Within r2SCAN, Yb2Si2O7 (C2/m) is found to have a mean atomic volume of 13 Å³ per atom. Experimentally, Yb2Si2O7 (C2/m) has a volume of 12.62 Å³/atom (diffraction).
tetragonal Mn<sub>4</sub>Ge (I4/m, No. 87) was studied in r2SCAN, where its density ρ equals 6.82 g/cm^3, its cohesion energy equals 3.49 eV atom⁻¹ and its DOS at the Fermi level equals 0.438 per eV per atom.